| Formula | Symmetry | System | Method | Remark | Result | observed |
|---|---|---|---|---|---|---|
| CrHfN2 | P4/mmm, No. 123 | - | PET-OMat-S (machine-learned potential) | - | elastic stiffness constant C44 93.25 GPa; ν (Hill average) 0.255; aggregate compressional wave velocity VP 6.216 km/s; transverse sound velocity vt of the polycrystalline aggregate 3.564 km/s; θD from elastic constants 536.8 K | - |
| ZrSSe | - | 2D slab, biaxial in-plane strain ε = +1.5% | optB88-vdW | - | average electron effective mass 0.49 m0 | - |
| TiSn2Ba3O9 | P4/mmm, No. 123 | - | MACE-MPA-0 (machine-learned potential) | - | elastic stiffness constant C44 88.28 GPa; ν (Hill average) 0.243; aggregate compressional wave velocity VP 6.246 km/s; transverse sound velocity vt of the polycrystalline aggregate 3.639 km/s; θD from elastic constants 497.4 K | - |
| Pb2GeSi5 | Cm | - | PET-MAD-S 1.6 (machine-learned potential) | - | Hill shear modulus 34.07 GPa; Hill Young's modulus EH 87.17 GPa | - |
| Al2NaKTe4 | I422, No. 97 | +3% strain applied along the [001] axis | PET-OMAD-S (machine-learned potential) | - | wavenumber of the lowest-lying optical phonon at the Brillouin zone centre (negative if imaginary) 52.05 1/cm | - |
| NiCrF4 | Cmmm, No. 65 | - | LDA+U | not the ground state | theoretical energy gap 1.0 eV | - |
| Al2Ga2PAs3 | P-4m2, No. 115 | ε_biax = +1% in the (001) plane, all other strains zero | PBEsol | doubtful | mean high-frequency relative permittivity 11.13; directionally averaged long-wavelength refractive index 3.336 | - |
| GaCuSi | F-43m, No. 216 | - | PET-OMat-S (machine-learned potential) | - | Hill shear modulus 12.73 GPa; Hill Young's modulus EH 36.37 GPa; elastic stiffness constant C11 95.33 GPa; elastic stiffness constant C12 78.33 GPa; elastic stiffness constant C44 16.70 GPa; ν (Hill average) 0.428 | - |
| Ge3C | P-3m1, No. 164 | - | PET-MAD-S 1.6 (machine-learned potential) | - | bulk modulus B0 99 GPa | - |
| AgC6 | P6/mmm, No. 191 | - | r²SCAN+SOC | - | density of states within about 0.2 eV of the Fermi energy 0.119 states/eV per atom | - |
| RbCl | Pm-3m | +1% biaxial strain in the (111) plane | GW (G₀W₀@PBE) | - | theoretical energy gap 7.5 eV | unstrained RbCl (NaCl structure, Fm-3m): band gap = 8.5 eV |
| AlLaSi | I4_1md, No. 109 | (001) biaxial strain, ε = +2% | PBE | - | atomic volume 24 A^3/atom | - |
| Mo2Nb2S5Se3 | P3m1, No. 156 | - | PBE+D3(BJ) | - | formation enthalpy -0.9 eV atom⁻¹ | - |
| MgGeN2 | R3m | - | LDA | - | average electron effective mass 0.14 m0 | - |
| Al2YLaO6 | I-42m, No. 121 | -3.6% strain applied along the [100] axis | PET-MAD-S 1.6 (machine-learned potential) | - | strain-induced change in total energy 14.59 meV atom⁻¹; σ_uniaxial (tensile > 0) -12.68 GPa | - |
| AgLiH2O2 | Pma2, No. 28 | - | SevenNet-0 (machine-learned potential) | doubtful: it relaxed to a cell whose proportions differ from the given one's by over 8%; without LO-TO splitting | ω_max(Γ) 3824 1/cm | - |
| WNbSr2O6 | P4/m, No. 83 | at 8 GPa | PBE | - | density of states within about 0.2 eV of the Fermi energy 0.242 states/eV per atom | - |
| bismoclite (BiOCl) | P4/nmm, No. 129 | - | vdW-DF-cx | doubtful: it relaxed to a cell whose proportions differ from the given one's by over 8% | hole effective mass mh* harmonically averaged over directions 1.488 m0 | - |
| Pt | - | - | SCAN | - | atomic volume 15 A^3/atom | volume = 15.09 Å³/atom (diffraction) |
| Ni3SO6 | R3, No. 146 | (0001) biaxial strain, ε = +1.5% | r²SCAN+rVV10 | not the ground state | net magnetic moment μ 0.6 μB per atom | - |
| Mn3MgLi2O8 | R-3m, No. 166 | -2.4% strain applied along the [0001] axis | PET-OMat-S (machine-learned potential) | - | strain-induced change in total energy 3.123 meV atom⁻¹; σ_uniaxial (tensile > 0) -4.050 GPa | - |
| Mg2ZnO3 | P-3m1 | - | GW (G₀W₀@PBE) | - | theoretical energy gap 5.0 eV | - |
| ScCuTi2O6 | I-42m | - | MACE-MPA-0 (machine-learned potential) | - | atomic volume 11 A^3/atom | - |
| B2 AlPt | - | - | PBEsol | - | density of states within about 0.2 eV of the Fermi energy 0.335 states/eV per atom | - |